Calculated properties

GGA-PBEsol run on CdPb₃Ga₄O₁₀ (space group P1) finished: volume per atom = 14.9 A^3/atom
GGA-PBEsol run on VPSe (space group Immm), using the NbPSe cell parameters (remark: without LO-TO splitting) finished: highest optical phonon frequency at Γ = 331 1/cm
r²SCAN run on Ni₃Sb (space group P6₃/mmc) finished: ab-plane electron-phonon resistivity at room temperature = 25.52 μΩ·cm, phonon-limited resistivity along the c axis at room temperature = 10.64 μΩ·cm, electron-phonon coupling constant λ = 0.254, electron mean free path at room temperature = 6.275 nm
GGA-PBEsol run on Al₃TiRh₄ (space group P4/mmm) finished: near-Fermi-level density of states (DOS, window half-width ≈ 0.2 eV) = 0.534 states/eV per atom
r²SCAN run on YAuC₂ (space group Amm2) finished: computed band gap E_g = 0.00 eV
PET-OMat-S (machine-learned potential) run on Ag₄Ti₂S₂Te₃Se (space group P1) finished: volume per atom = 27.6 A^3/atom
r²SCAN run on Hf₂Ru₆B (space group Fm-3m) finished: formation energy from the elements = -0.42 eV/atom
r²SCAN run on BaIn₂P₂ (space group R-3m) (remark: without LO-TO splitting) finished: highest optical phonon frequency at Γ = 268 1/cm
GGA-PBEsol run on PtCu2Al (space group F-43m) finished: volume per atom = 13.0 A^3/atom
GGA-PBEsol run on Pd4AuSn (space group C2/m), +1.5% uniaxial strain along [001] finished: min. optical phonon freq. at Γ (imag. as negative) = 98.40 1/cm
HSE run on Pb₄CoCuAg₂N₂ (space group I4/mmm) finished: computed band gap E_g = 0.00 eV
GGA-PBEsol run on Cs₃VO₂S₂ (space group Imm2) finished: min. optical phonon freq. at Γ (imag. as negative) = 32.14 1/cm, average ε_∞ = 3.333, directionally averaged long-wavelength refractive index = 1.825
GGA-PBEsol run on Sc₂InAl₃N₆ (space group P-3m1) finished: min. optical phonon freq. at Γ (imag. as negative) = 93.92 1/cm, average ε_∞ = 7.788, orientation-averaged phonon thermal conductivity at room temperature = 12.94 W m-1 K-1, κ_ph(300 K) perpendicular to the c axis = 14.28 W m-1 K-1, κ_L,c(300 K) = 10.28 W m-1 K-1, directionally averaged lattice thermal conductivity at room temperature without isotope scattering = 12.95 W m-1 K-1
GGA-PBEsol run on FrCsKLaI₆ (space group F-43m) finished: electron effective mass = 2.23 m_e
r²SCAN run on Mg₃Zn₃S₂Se₂Te₂ (space group P1) finished: electron effective mass = 0.19 m_e
r²SCAN run on Lu₂Se₃ (space group C2/m) finished: G_VRH = 34.21 GPa, E_VRH = 83.04 GPa, isotropic Poisson ratio (VRH) = 0.214, polycrystalline longitudinal elastic wave velocity v_l = 3.610 km s⁻¹, polycrystalline shear wave velocity = 2.178 km s⁻¹
r²SCAN run on BaAlBO₃F₂ (space group P6₃/m) finished: computed smallest direct gap = 7.455 eV [observed: BaAlBO3F2 (P-62c): optical gap 7.52 eV (UV absorption edge)]
GGA-PBEsol run on ordered SnSe₁.₅S₀.₅ (space group C2) (remark: doubtful) finished: average ε_∞ = 7.757, directionally averaged long-wavelength refractive index = 2.785
TASK run on In₂SSe₂ (space group Imm2) finished: electron effective mass = 0.24 m_e
r²SCAN run on K₂RhO₂F (space group P-3m1) (remark: without LO-TO splitting) finished: highest optical phonon frequency at Γ = 513 1/cm
PET-OMAD-S (machine-learned potential) run on Cd₃Zn₃S₂Te₄ (space group Cm) finished: formation energy from the elements = -0.44 eV/atom
evGW0@r²SCAN run on CaSnO₃ (space group C2/m) finished: computed smallest direct gap = 4.557 eV
GFN1-xTB (tight binding) run on ordered AlP₀.₈As₀.₂ (space group I-4m2) finished: G_VRH = 36.16 GPa, E_VRH = 92.37 GPa, c11 = 125.2 GPa, c12 = 28.80 GPa, c13 = 53.38 GPa, c33 = 100.7 GPa
LDA run on BeHg3TeS3 (space group R3m), -1.6% uniaxial strain along [1-100] finished: volume per atom = 23.2 A^3/atom
HSE run on ErPtSb (space group F-43m) finished: net spin moment = 1.00 μB/atom
PET-OMat-S (machine-learned potential) run on CaNiPb (space group P4/nmm) finished: c11 = 88.34 GPa, c12 = 18.01 GPa, c13 = 30.97 GPa, c33 = 77.06 GPa, c44 = -6.55 GPa
r²SCAN+D3(BJ)-ATM run on TaNbCu₃Al₃ (space group P4mm), +3% biaxial strain in (001), no Poisson relaxation finished: near-Fermi-level density of states (DOS, window half-width ≈ 0.2 eV) = 0.506 states/eV per atom, elastic strain energy = 26.17 meV/atom, mean in-plane stress (negative in compression) = 8.980 GPa
HISS run on LaCu₂Si (space group R-3m) finished: min. optical phonon freq. at Γ (imag. as negative) = 113.3 1/cm
PET-OMat-S+D3(BJ) (machine-learned potential) run on Cd₃ZnSTe₃ (space group R3m), -1.5% (11-20) biaxial strain finished: volume per atom = 30.1 A^3/atom
PET-MAD-S 1.6 (machine-learned potential) run on Fr₂CsAgF₆ (space group Fm-3m) finished: min. optical phonon freq. at Γ (imag. as negative) = -77.01 1/cm
MS0 run on Sn₂Si (space group P3m1) finished: formation energy from the elements = 0.18 eV/atom
HISS+SOC run on L12 Pt3Sn (space group Pm-3m) (remark: without LO-TO splitting) finished: highest optical phonon frequency at Γ = 181 1/cm